First-principles data

Within r2SCAN+D3(BJ), C4H6N6O3 (C2/c) (under 4 GPa pressure) is found to have a mean atomic volume of 8 Å³ per atom. In experiments on C4H6N6O3 (C2/c) at ambient pressure, the volume is 9.76 Å³/atom (100 K, diffraction). Within DFT-PBEsol, CdCoCsH6 (P312) (under 12 GPa pressure) is found to have a mean atomic volume of 11 Å³ per atom. Within M06-SX, Ca3SeTe2 (P-3m1) (lattice fixed to that of Ca3STe2) is found to have a theoretical band gap of 2.4 eV. AuIrS4 (P2/m) was studied in DFT-r2SCAN, where its mean atomic volume equals 19 Å³ per atom. Au4CaIn2 (I4/mmm) (-3% (100) biaxial strain) was studied in PET-OMat-S (machine-learned potential), where its strain energy per atom equals 12.13 meV per atom and its average in-plane stress (σxx + σyy)/2 (tensile > 0) equals -3.361 GPa. Ga5IrNb (P4/mmm) (under 10 GPa pressure) was studied in DFT-HSE06, where its density of states N(E) averaged over approximately EF ± 0.2 eV equals 0.311 states/eV per atom. CaNRh (P42/mmc) was studied in DFT-PBEsol (remark: doubtful), where its optical reflectivity at a wavelength of 589 nm equals 54.51 %, its 589 nm refractive index equals 1.369 and its optical extinction coefficient at a wavelength of 589 nm equals 2.534. CaHfPb2O6 (F-43m) was studied in OFR2, where its electron effective mass equals 0.36 m₀. Au3HfNaTe4 (P-43m) was studied in MS2, where its theoretical band gap equals 0.7 eV. Within r2SCAN+SOC, CdCu7 (Fm-3m) (lattice fixed to that of Cu7In) is found to have a density of states N(E) averaged over approximately EF ± 0.2 eV of 0.302 states/eV per atom. Within DFT-HSE06, CdAuF5 (P-1) (on the lattice of CaAuF5) (remark: doubtful) is found to have a harmonic average of the effective mass of holes over crystal directions of 1.814 m₀. Within DFT-PBEsol, AlTi2 (Cmcm) is found to have an enthalpy of formation of -0.3 eV atom⁻¹. ordered SnS1.5Se0.5 (P-1) (-3.6% (001) biaxial strain) was studied in DFT (LDA), where its theoretical band gap equals 0.3 eV. Nb3O8V (Pmmm) (ε = -2.4% along [100], all other strain components zero) was studied in DFT-r2SCAN, where its avg. NN distance rNN equals 1.985 Å, its shortest Nb–X distance (X in the first shell) equals 1.971 Å and its longest Nb–neighbour distance in the first coordination sphere equals 2.053 Å. Ag2BiIn3 (Fmm2) was studied in DFT-HSE06, where its density of states N(E) averaged over approximately EF ± 0.2 eV equals 0.350 states/eV per atom. B4In2PSb5 (P3m1) (+1.5% (0001) biaxial strain) was studied in r2SCAN+rVV10, where its mean atomic volume equals 22 Å³ per atom.